## Y2MgZn3 (P-3m1)
r2SCAN meta-GGA results
energy of formation: -0.4 eV/atom

## Ta5V (Cmmm)
r2SCAN meta-GGA results
energy of formation: 0.0 eV/atom

## LiAsF6·3H2O (P6_3mc)
r2SCAN+rVV10 results
energy of formation: -1.8 eV/atom

## LaRhGa4 (Pmma)
r2SCAN+rVV10 results
energy of formation: -0.7 eV/atom

## Be2Ge2Sb3P (C2)
HSEsol results
energy of formation: -0.1 eV/atom

## V5Ge2B (I4/mcm)
r2SCAN meta-GGA results
energy of formation: -0.5 eV/atom

## barite-type barium selenate
HSE06+D3 results
energy of formation: -1.9 eV/atom
lab value: formation enthalpy = -1150 kJ/mol, or -1.98 eV per atom

## Ba2Cu2O5 (Pna21)
r2SCAN+U results
energy of formation: -1.7 eV/atom

## Ta3Te2 (I4/mmm)
optB86b-vdW results
energy of formation: -0.2 eV/atom

## Cd3Ga2Ge3O12 garnet
r2SCAN meta-GGA results
energy of formation: -1.8 eV/atom

## La2Bi4O9 (C2)
HSE06 hybrid DFT results
energy of formation: -1.9 eV/atom

## Pb6S5 (C2/m)
r2SCAN+rVV10 results
energy of formation: -0.5 eV/atom

## tin selenohypodiphosphate (Pc)
r2SCAN+rVV10 results
energy of formation: -0.3 eV/atom

## Magnéli phase V7O13
r2SCAN+U results
energy of formation: -2.5 eV/atom
lab value: formation enthalpy = -4811.5 kJ/mol (298 K)

## Pb2Cu(PO4)2 (C2/m)
r2SCAN+U results
energy of formation: -2.0 eV/atom

## Ca3AuGe3 (C2/m)
r2SCAN meta-GGA results
energy of formation: -0.8 eV/atom

## PbBiS2F (P4/nmm)
optB86b-vdW results
energy of formation: -1.1 eV/atom

## KSbB2O6 (Cc)
HSE06 hybrid DFT results
energy of formation: -2.1 eV/atom

## ErTeI (Pmmn)
r2SCAN+rVV10 results
energy of formation: -1.6 eV/atom

## BaPd2In3 (P6/mmm)
r2SCAN meta-GGA results
energy of formation: -0.6 eV/atom

## Pd4As (P-421c)
r2SCAN meta-GGA results
energy of formation: -0.3 eV/atom

## ZrFeIr (Imma)
r2SCAN meta-GGA results
energy of formation: -0.6 eV/atom

## Cu2Se3 (Fdd2)
B3LYP results
energy of formation: 0.0 eV/atom

## CeNiIn (P-62m)
DFT (PBEsol) results
energy of formation: -0.4 eV/atom